Task: estimate the WC result for AlInNa2Te4 (I-4).
Answer: me* 0.21 mₑ

Task: estimate the DFT-HSE06 result for BaLaO6SrTa (Cm).
Answer: volume per atom 15.6 Å³ per atom

Task: estimate the r2SCAN+D3(BJ) result for S3SeSnV (P3m1).
Answer: net spin moment 0.19 μ_B/atom

Q: What does BLYP give for InMo6Si (P4/mmm) (remark: doubtful: it includes the strain energy of another functional's geometry)?
A: The ΔEf is 0.28 eV per atom.

Q: What does WC give for rock-salt GeTe (at 2 gigapascals)?
A: The volume per atom is 25.1 Å³ per atom.
Measurements on GeTe (Fm-3m) at ambient pressure find a volume of 26.81 Å³/atom (diffraction).

Q: What does WC give for MgHgZnS3 (P3m1)?
A: The calculated Eg (direct) is 0.794 eV.

Q: What does DFT-PBEsol give for Ru21B6Sn2 (Fm-3m)?
A: The ΔEf is -0.07 eV per atom.

Q: What does DFT-PBEsol give for CuNdNi4 (Cmmm) (biaxially strained by -0.75% in the (001) plane) (remark: doubtful: the cells may be in different spin or electronic states, so their differences needn't come from the stated change)?
A: The smallest first-neighbour distance of neodymium is 2.746 Å.